Calculated properties

| crystal | symmetry | case | theory | remark | result | expt. |
|---|---|---|---|---|---|---|
| YAgS2 | Pnma | - | HSE06 | - | calculated largest gap near EF 3.329 eV; calculated highest occupied to lowest unoccupied eigenvalue gap 3.329 eV | - |
| stibnite Sb2S3 | Pnma | V substituting for Sb (3-fold site), 6.25% V | DD-r2SCANH | - | calculated largest gap near EF 1.237 eV; calculated highest occupied to lowest unoccupied eigenvalue gap 1.237 eV; net spin magnetisation per cell 2 μ_B; maximum spin magnetic moment on a single atom 1.885 μ_B | undoped Sb2S3 (orthorhombic stibnite, Pnma): band gap 1.7 eV (single crystal, optical absorption) |
| In8TeS3Se4 | Pm | neutral S-on-Se antisite (site 4 of 4), 32-atom cell | HSEsol | - | calculated largest gap near EF 1.220 eV; calculated highest occupied to lowest unoccupied eigenvalue gap 1.220 eV | - |
| Cs2V5O13 | I4mm | neutral O-site vacancy (site 3 of 4), 40-atom simulation cell | HSE12s | doubtful | calculated largest gap near EF 2.722 eV | - |
| CaY2SnO6 | R3 | Zn substituting for Ca, 1/4 substitution | HISS | - | calculated largest gap near EF 6.189 eV; calculated highest occupied to lowest unoccupied eigenvalue gap 6.189 eV | - |
| CsGeO6I | P312 | neutral Li interstitial defect, 27-atom simulation cell | revPBE0 | - | calculated largest gap near EF 2.894 eV; calculated highest occupied to lowest unoccupied eigenvalue gap 1.869 eV; net spin magnetisation per cell 1 μ_B; maximum spin magnetic moment on a single atom 0.137 μ_B | - |
| Tl2ZrF6 | P-3m1 | - | HSE06 | - | calculated largest gap near EF 6.168 eV; calculated highest occupied to lowest unoccupied eigenvalue gap 6.168 eV | - |
| YAlO3 (yttrium orthoaluminate) | Pnma | Se substituting for Al, 1/8 substitution | r2SCANh | - | calculated largest gap near EF 1.980 eV; calculated highest occupied to lowest unoccupied eigenvalue gap 1.980 eV; net spin magnetisation per cell 1 μ_B; maximum spin magnetic moment on a single atom 0.345 μ_B | - |
| Pb6S3Se2Te | P-3m1 | neutral Se-site vacancy, 36-atom simulation cell | HSE06 | - | calculated largest gap near EF 0.782 eV; calculated highest occupied to lowest unoccupied eigenvalue gap 0.782 eV | - |
| Ga4BP5 | R3m | - | HSE06 | - | calculated largest gap near EF 1.508 eV; calculated highest occupied to lowest unoccupied eigenvalue gap 1.508 eV | - |
| AuCuGa2O4 | P-6m2 | Ag substituting for Cu, 1/4 substitution | HSE12s | - | calculated largest gap near EF 1.585 eV; calculated highest occupied to lowest unoccupied eigenvalue gap 1.585 eV | - |
| CaTl2O4 | Cmcm | In substituting for Tl, 1/12 substitution | TPSSh | - | calculated largest gap near EF 0.829 eV; calculated highest occupied to lowest unoccupied eigenvalue gap 0.829 eV | - |
| MgTl2MnF6 | Fm-3m | S substituting for F, 1/18 substitution | HSE06 | doubtful | calculated largest gap near EF 1.348 eV; net spin magnetisation per cell 16 μ_B | - |
| Bi4Ta2O11 | P-1 | Si substituting for Bi (site 3 of 4), 1/8 substitution | AM05 | - | calculated largest gap near EF 2.120 eV; calculated highest occupied to lowest unoccupied eigenvalue gap 0.000 eV | - |
| Pt3SnSeS7 | Cm | neutral Pt-site vacancy (site 1 of 3), 24-atom simulation cell | HSE06+D3(BJ) | - | calculated largest gap near EF 1.334 eV; calculated highest occupied to lowest unoccupied eigenvalue gap 1.334 eV | - |
| hexagonal YGaO3 | P6_3cm | Lu substituting for Y (site 1 of 2), 1/6 substitution | mBJ | - | calculated largest gap near EF 4.669 eV; calculated highest occupied to lowest unoccupied eigenvalue gap 4.669 eV | - |
| Bi4Si3O12 | I-43d | Hf substituting for Bi, 1 in 8 | PBEsol | - | calculated largest gap near EF 2.970 eV; calculated highest occupied to lowest unoccupied eigenvalue gap 0.000 eV | undoped Bi4Si3O12 (I-43d): optical gap 4.35 eV (single crystal, transmission cut-off wavelength) |
| Ag4SiO4 (silver orthosilicate) | P4_2/n | - | HSE06 | - | calculated largest gap near EF 1.983 eV; calculated highest occupied to lowest unoccupied eigenvalue gap 1.983 eV | - |
| LiO (lithium peroxide) | P4_2/mnm | Na substituting for Li, 1/16 substitution | HSE06 | - | calculated largest gap near EF 5.392 eV; calculated highest occupied to lowest unoccupied eigenvalue gap 5.392 eV | undoped LiO (P63/mmc): optical gap 3.0 eV (powder, 295 K, UV/Vis diffuse reflectance) |
| ordered Cd0.25Zn0.75Se0.5Te0.5 | Pmm2 | neutral Cd-site vacancy, 32-atom simulation cell | optPBE-vdW | - | calculated largest gap near EF 0.536 eV | - |
| ordered LiTa0.5Nb0.5O3 | Pmm2 | - | GW (G0W0 from r2SCAN) | - | calculated largest gap near EF 3.622 eV; calculated highest occupied to lowest unoccupied eigenvalue gap 3.622 eV | - |
| fergusonite lutetium niobate | C2/c | S substituting for O (3-fold site), 1/16 substitution | HSE06 | - | calculated largest gap near EF 3.822 eV; calculated highest occupied to lowest unoccupied eigenvalue gap 3.822 eV | - |
| chalcopyrite zinc tin phosphide | I-42d | - | r2SCANh | - | calculated largest gap near EF 1.756 eV; calculated highest occupied to lowest unoccupied eigenvalue gap 1.756 eV | band gap 1.66 eV |
| ordered SrS0.2Se0.8 | I4/mmm | - | HSE06 | - | calculated largest gap near EF 3.121 eV; calculated highest occupied to lowest unoccupied eigenvalue gap 3.121 eV | - |
| MgMn2SnO6 | R3 | neutral Mn vacancy (site 1 of 2), 40-atom cell | HSE06 | doubtful | calculated largest gap near EF 0.440 eV | - |
| YSc4N5 | C2/m | - | r²SCAN | - | calculated largest gap near EF 0.403 eV; calculated highest occupied to lowest unoccupied eigenvalue gap 0.403 eV | - |
| scheelite-type calcium molybdate | I4_1/a | Cr substituting for Ca, 1/4 substitution | GW (G0W0 from HSE06) | - | calculated largest gap near EF 3.604 eV; calculated highest occupied to lowest unoccupied eigenvalue gap 3.604 eV | undoped CaMoO4 (tetragonal scheelite, I41/a): band gap 3.79 eV (powder, UV-vis diffuse reflectance) |
| PbCd4S3Se2 | C2/m | Zn substituting for Cd (next to 3 S and 3 Se), 1/12 substitution | r²SCAN | - | calculated largest gap near EF 0.823 eV; calculated highest occupied to lowest unoccupied eigenvalue gap 0.823 eV | - |
| Ga3Al3PAs5 | Pm | neutral Ga vacancy (next to 3 As and 1 P), 24-atom cell | HSEsol | doubtful: the moment doesn't fit the electron count, so bands are partly filled on this k-mesh | calculated largest gap near EF 1.108 eV; calculated highest occupied to lowest unoccupied eigenvalue gap 0.000 eV; net spin magnetisation per cell 1.248 μ_B; maximum spin magnetic moment on a single atom 0.275 μ_B | - |
| Ba2OsHO6 | Cm | neutral O-site vacancy (site 5 of 5), 30-atom simulation cell | HSE06 | not the ground state; doubtful | calculated largest gap near EF 0.388 eV | - |
| chalcopyrite silver thiogallate | I-42d | Ti substituting for Ga, 1/8 substitution | PBEsol | - | calculated largest gap near EF 1.137 eV; calculated highest occupied to lowest unoccupied eigenvalue gap 0.000 eV | undoped AgGaS2 (chalcopyrite, I-42d): band gap 2.76 eV |
| Na2ScAgF6 | R3 | neutral F interstitial, 30-atom cell | HSE06 | - | calculated largest gap near EF 4.729 eV; calculated highest occupied to lowest unoccupied eigenvalue gap 0.061 eV; net spin magnetisation per cell 1 μ_B; maximum spin magnetic moment on a single atom 0.463 μ_B | - |